DFT results

orthorhombic HfTi3O8 (space group #21) (at 4 GPa) was studied in GFN1-xTB (tight binding) (remark: doubtful), where its hole mass (harmonic mean over directions) equals 3.315 m_e.
trigonal Zn6SeS2Te3 (space group #157) was studied in GGA-PBEsol (remark: without LO-TO splitting), where its top optical phonon equals 301 cm⁻¹.
cubic Li2PdIn (space group #216) was studied in revPBE, where its density of states at the Fermi level equals 0.389 states/eV per atom and its mean Fermi velocity equals 8.615 10⁵ m/s.
Within SevenNet-l3i5 (machine-learned potential), trigonal CdHgZn2S4 (space group #156) (P3m1 order with 30% unlike pairs) is found to have an energy of formation of -0.6 eV per atom.
Within r²SCAN, rhombohedral Co4Al3Si (space group #146) (+1.6% biaxial strain in the (0001) plane, other dimensions held) is found to have a computed band gap of 0.0 eV.
Within DFT-LDA, trigonal InGaSb2 (space group #156) is found to have an energy of formation of -0.1 eV per atom.
Within GGA-PBE, orthorhombic PtNi3Si4 (space group #26) is found to have a lattice constant a of 3.409 Å, a lattice constant b of 11.53 Å, a lattice constant c of 5.306 Å, a density of 7.697 g/cm³, a mean distance to the nearest neighbour of 2.319 Å and a shortest distance from Pt to its first shell of neighbours of 2.386 Å.
cubic Pt3Cd (space group #221) was studied in GGA-PBEsol, where its elastic constant C44 equals 86.83 GPa, its Poisson's ratio (Hill average) equals 0.371, its longitudinal speed of sound in a polycrystal equals 4.109 km/s, its transverse speed of sound in a polycrystal equals 1.860 km/s and its elastic Debye temperature equals 249.0 K.
tetragonal Al5PAs4 (space group #119) was studied in GFN1-xTB (tight binding), where its lowest optical phonon at the zone centre (negative if imaginary) equals 54.23 cm⁻¹.
Within r²SCAN, hexagonal ZrWC2 (space group #187) (+2.4% biaxial strain in the (0001) plane, other dimensions held) is found to have a density of states within about 0.2 eV of the Fermi level of 0.600 states/eV per atom, a mean Fermi velocity of 2.917 10⁵ m/s, an energy relative to the unstrained cell of 25.41 meV/atom and a mean in-plane stress, positive in tension of 13.91 GPa.
rhombohedral SnGeCS (space group #160) was studied in GGA-PBE, where its density of states within about 0.2 eV of the Fermi level equals 0.274 states/eV per atom and its mean Fermi velocity equals 7.057 10⁵ m/s.
Within MACE-MPA-0 (machine-learned potential), trigonal Sn5Pb7Si4 (space group #156) is found to have a volume of 34 Å³ per atom.
Within GGA-PBEsol, Hf4CN (space group I-4m2) (-0.75% biaxial strain in the (001) plane) is found to have a strain normal to the (001) plane of 0.494 %.
Within HSE, KLaTiO4 (space group P4/nmm) (+1.6% biaxial strain in the (001) plane, other dimensions held) is found to have a computed band gap of 4.0 eV. In experiments on unstrained KLaTiO4 (P4/nmm), the band gap is 4.09 eV (powder).
hexagonal La4MgOS6 (space group #186) (+3% uniaxial strain along [0001]) was studied in r²SCAN, where its volume equals 23 Å³ per atom.
Pb2TiSnO6 (space group Fm-3m) (+2% uniaxial strain along [110]) was studied in WC, where its computed band gap equals 2.5 eV.